crystal & symmetry & system & expt. & theory & result \\
\hline
caesium dichlorobromide & No. 166 & - & - & HISS & calculated smallest direct gap 4.562 eV \\
SnSi2Ge2O9 & C2 & - & - & HISS & polycrystalline transverse sound velocity 3.379 km s⁻¹; Debye temperature from elastic constants 492.4 K \\
tantalum zirconium carbide (TaZrC) & No. 157 & - & - & PBEsol & bulk modulus B_0 214 GPa \\
Ba-Ag-Cu compound Ba2AgCu2 & No. 166 & - & - & r2SCAN & density 5.072 g/cm3; average nearest-neighbour interatomic distance 2.801 Å; lattice constant a 4.479 Å; cell length c 28.81 Å; mean Ag-site bond distance (CN = 6) 2.628 Å \\
Ir-Pd-Au-Zn compound Ir4PdAuZn6 & No. 139 & uniaxially strained by +1% along [001] & - & HSEsol & density of states within about 0.4 eV of the Fermi energy 0.277 states/eV per atom; strain energy E_s 0.682 meV atom⁻¹; uniaxial stress σ (positive in tension) 1.565 GPa \\
indium gallium aluminum antimonide (InGaAl2Sb4) & No. 115 & - & - & PET-OMAD-S+D3(BJ) (machine-learned potential) & average volume per atom 29.2 A^3/atom \\
Cu-Zn-Al compound Cu4ZnAl & No. 12 & (100)-plane biaxial strain: +1.5% & - & PBEsol & lowest optical-branch frequency at the BZ center (negative for an imaginary mode) 119.4 1/cm \\
rhombohedral BiFeO3 & R3c & - & ordered moment 4.11 μB (rhombohedrally distorted perovskite, single crystal, for Fe) & DSH & calculated smallest direct gap 4.123 eV; largest atomic spin magnetic moment 4.284 Bohr magnetons \\